Within DFT (r2SCAN), PdCaNa8 [Cmcm] is found to have a magnetic moment of 0.00 μ_B/atom. MoCu3O6 [Pa-3] was studied in r2SCAN+U, where its volume per atom equals 11.7 Å3/atom. Y3Ga3Cr2O12 [Ia-3d] was studied in DFT (r2SCAN), where its formation enthalpy equals -2.91 eV atom⁻¹. Within r2SCAN+rVV10, Li2Zn2InGa5As8 [Pmm2] is found to have a compression modulus of 69 GPa. Within DFT (r2SCAN), CoTaHf [P4/mbm] is found to have a theoretical density of 14.19 g/cm³, a signed distance to the hull of all other phases (positive above) of 136 meV/atom, a cohesive energy of 6.49 eV atom⁻¹ and a density of states at the Fermi level of 0.99 per eV per atom. AlZnON [Pca21] was studied in DFT (r2SCAN), where its formation enthalpy equals -1.69 eV atom⁻¹. Within an independent-particle absorption spectrum (r2SCAN+rVV10, shifted to HSE06's gap), DyHS [P63/mmc] (remark: 4f levels left out) is found to have a calculated absorption onset relative to the band gap of 0.08 eV, a birefringence (λ = 589 nm) of 0.126 and a refractive index at 589 nm of 2.76. wurtzite SiC was studied in G₀W₀@r2SCAN, where its Nv*K* (holes, G_0W_0) equals 1.7, its hole mass mh at the G_0W_0 level (min. over directions) equals 1.10 mₑ, its G0W0 hole effective mass along the heaviest direction equals 1.34 mₑ, its assured p-type complexity factor calculated with G0W0 equals 1.7 and its assured valence-band density of states effective mass in the G0W0 approximation equals 1.67 mₑ. V3Pb4KO12 [P63] (temperature: 300) was studied in Boltzmann equation in r2SCAN+U, where its mode-averaged phonon linewidth normalized by frequency at 300 K in r2SCAN with a Hubbard U correction equals 15.6 %. Within r2SCAN+U, VO5S [C2] is found to have a volume per atom of 11.2 Å3/atom. In experiments on VO5S (Pnma), the volume is 11.70 Å³/atom (292 K, diffraction). Within r2SCAN with independent particles and HSE06's gap, where absorption reaches 1 per μm, WIn2O4 [P-3m1] (remark: by direct transitions alone, 0.47 eV above the indirect gap) is found to have a photon energy at which the absorption coefficient reaches 1 μm⁻¹ of 3.56 eV. MgHg2 [P4/nmm] was studied in r2SCAN, from the optical spectrum, where its plasma frequency of the Drude term equals 6.75 eV. ordered W0.5Mo0.5Ru [Pmm2] was studied in SCAN, where its magnetic moment equals 0.00 μ_B/atom. Within r2SCAN+rVV10, Na2ZnSiS4 [Pc] is found to have a volume per atom of 21.3 Å3/atom. Th6Y3N8 [P-31m] was studied in DFT (r2SCAN), where its magnetic moment equals 0.00 μ_B/atom. Within r2SCAN's bands with HSE06's correction to the gap (with spin-orbit coupling), Sn3TeSe2 [Pnma] (temperature: 600, carriers: electrons, doping: 19) is found to have a calculated energy gap including spin-orbit interaction of 0.70 eV. Li2SnO3 [C2/m] was studied in hybrid DFT (HSE06), where its calculated minimum vertical gap between the valence and conduction bands equals 5.29 eV. arsenopyrite FeAsS was studied in hybrid DFT (HSE06), where its calculated electronic band gap equals 1.31 eV. Measurements on it find a band gap of 0.78 eV. Within r2SCAN+U, V3Ir2CrO12 [Imma] is found to have a theoretical density of 5.30 g/cm³ and a signed distance to the hull of all other phases (positive above) of 73 meV/atom. Within r2SCAN+rVV10, Ag2Te3 [R-3m] is found to have a current spin polarization (I_maj − I_min)/(I_maj + I_min) of 0.00 %, an rms Fermi velocity of 7.91 10⁵ m/s, an ωp,min over all directions of 5.76 eV, a ρ0λ of 12.1 10⁻¹⁶ Ω m², a resistivity times electron mean free path along the axis where the product is smallest of 11.7 10⁻¹⁶ Ω m² and a ρλ along the worst axis of 12.3 10⁻¹⁶ Ω m². Cu3TlS2 [P-3m1] (temperature: 900, bands: hse06, carriers: holes, doping: 19) was studied in AMSET without the carriers' screening of phonons (r2SCAN's bands fitted to HSE06's, with spin-orbit coupling), where its Seebeck coefficient calculated with AMSET at 900 K and a hole concentration of 10¹⁹ cm⁻³ equals 557 μV K⁻¹, its p-type PF_max (AMSET, 900 K) equals 10.0 μW/(cm K²), its doping-optimised p-type AMSET power factor along the most favourable axis at 900 K equals 13.7 μW/(cm K²), its AMSET peak σS² along the most favorable axis divided by σS² along the least favorable axis at equal p-type doping and 900 K equals 5.2 and its figure of merit zT at 900 K and optimal hole doping, using an assumed value of κl equals 0.67. Within HSE06 with spin-orbit coupling where it matters, at 300 K, ZnLaSbO [P4/nmm] (carriers: both) is found to have a m*_DOS,e (HSE06) of 0.28 mₑ and a valence-band DOS effective mass md* from HSE06 of 0.42 mₑ. Within DFT (r2SCAN), Ir2NaB2 [I4/mmm] is found to have a formation enthalpy of -0.31 eV atom⁻¹. Within phonons alone in r2SCAN, at 300 K, ZrSc6N7 [I4/mmm] is found to have a r2SCAN electron mean free path at 300 K of 17.4 nm.